First-principles data

crystal  space group  case  method  remark  result  experimental value
(11-20) Al₂O₃ surface  R3m  9.1 Å film  DFT-LDA  -  conduction band minimum below the vacuum level 3.75 eV  Al2O3 (amorphous): electron affinity = 3 eV
TaVO₅  P2₁/m  nanosheet, 1 layer  PBE+D3(BJ)  -  cleavage energy 0.42 J m-2  -
Cu3Sn  -  (0001) film, about 8 Å thick, with Ir for the outermost Sn  DFT (PBEsol)  -  mean distance to the closest neighbouring atom 2.564 Å; out-of-plane distance between the outermost atoms 6.363 Å; distance from a substituted site to the nearest host atom in the film 2.544 Å  -
zinc blende GaAs  F-43m  -  PET-OMat-S (machine-learned potential)  -  average volume per atom 23.8 A^3/atom  volume = 22.59 Å³/atom (diffraction)
Al₆O  R-3m  N atom occupying an O lattice site (NO), 1 in 4  r2SCAN meta-GGA  -  energy of substitution 3.47 eV  -
(100) PtAl₂ surface  I4/mcm  9.1 Å film  MEAM (force field)  -  surface energy 0.85 J m-2  -
LuN  I4/mmm  Hf atom occupying a Lu lattice site (HfLu), under -0.8% of biaxial strain in the (001) plane, 25% Hf  DFT (PBE)  doubtful  DOS within ~0.4 eV of EF 0.141 states/eV per atom  -
RbCuTiPN  Pmm2  -  rev-vdW-DF2+U  doubtful: it includes the strain energy of another functional's geometry  formation energy referenced to the P-4m2 phases of RbCuTiN₂ and RbCuTiP₂ 20.66 meV atom⁻¹  -
(100) Ga₂AlSbAs₂ surface  I-4m2  8.2 Å film  optB88-vdW  -  conduction band minimum below the vacuum level 4.10 eV  -
rutile IrO₂  -  neutral B interstitial (Bᵢ), 24-atom cell, Ir-rich  DFT-LDA  doubtful: it includes the strain energy of another functional's geometry  formation enthalpy 0.04 eV  -
(110) NbP surface  I4₁md  7.1 Å film  DFT (PBE)  -  calculated bandgap energy 0.00 eV  bulk NbP (non-centrosymmetric tetragonal, I41md): band gap = 0 eV (metallic, no gap)
HfTiO₄  P-42₁m  neutral F interstitial (Fᵢ), 24-atom cell, from the pure elements  DFT (PBE)  -  formation enthalpy -0.03 eV  -